[PET-OMat-S (machine-learned potential)] hexagonal Ge1 Se1 (space group No. 194): volume = 22.8 Å3/atom [measured: Ge1 Se1 (Pnma): volume = 22.91 Å³/atom (diffraction)]
[HSE] tetragonal Lu3 Ni2 Ru4 Y3 (space group No. 139): volume = 18.8 Å3/atom
[r²SCAN] trigonal As2 Cu2 Hf1 (space group No. 164): volume = 16.9 Å3/atom
[optPBE-vdW] orthorhombic Ge1 Li3 (space group No. 71): volume = 15.1 Å3/atom
[GGA-PBEsol] orthorhombic As2 B2 Ga1 Sb1 (space group No. 44): volume = 17.4 Å3/atom
[BLYP] cubic W (space group No. 229): volume = 16.7 Å3/atom [measured: volume = 15.85 Å³/atom (298 K, diffraction)]
[HSE] monoclinic ordered MgSn0.5Ge0.5O3 (space group No. 12): volume = 10.0 Å3/atom
[MACE-MPA-0 (machine-learned potential)] PdZn5 (space group Amm2): volume = 14.7 Å3/atom
[SevenNet-0+D3(BJ) (machine-learned potential)] monoclinic ordered Sn0.5Ge0.5SSe (space group No. 8): volume = 22.7 Å3/atom
[GGA-PBEsol] rhombohedral Au1 Ba2 Br1 O2 (space group No. 166): volume = 26.2 Å3/atom
[PET-OMat-S (machine-learned potential)] monoclinic Co5 Cu2 (space group No. 12): volume = 11.1 Å3/atom
[r²SCAN] cubic Fe5 Ge3 (space group No. 229) (remark: doubtful): volume = 12.3 Å3/atom
[MACE-MPA-0 (machine-learned potential)] tetragonal Co2 Pd1 Ti2 (space group No. 127): volume = 13.4 Å3/atom
[PET-MAD-S 1.6 (machine-learned potential)] orthorhombic C1 Hf6 N5 (space group No. 65): volume = 11.8 Å3/atom
[r²SCAN] orthorhombic ordered PbS0.75Se0.25 (space group No. 59): volume = 27.4 Å3/atom
[r²SCAN] Cu4SiGeS6 (space group P1): volume = 17.8 Å3/atom
[HSE06+D3(BJ)] trigonal ordered Ta0.25Nb0.75Se2 (space group No. 164): volume = 20.0 Å3/atom
[r²SCAN] SrAlGa5 (space group P4mm): volume = 21.1 Å3/atom
[GGA-PBEsol] trigonal ordered CaCu2Si0.5Ge0.5 (space group No. 164): volume = 17.7 Å3/atom
[MACE-MPA-0 (machine-learned potential)] Ru2CoNi (space group R-3m): volume = 12.6 Å3/atom
[GGA-PBEsol] orthorhombic Au1 Ba1 Mg2 Pt1 (space group No. 42): volume = 23.3 Å3/atom
[GGA-PBEsol] monoclinic ordered LiIn2BiSe0.5S1.5 (space group No. 5): volume = 27.3 Å3/atom
[rev-vdW-DF2] monoclinic ordered Zr0.5Hf0.5S1.5Te0.5 (space group No. 8): volume = 24.6 Å3/atom
[PET-OMat-S (machine-learned potential)] Hf2WSi2 (space group P4/mbm): volume = 16.7 Å3/atom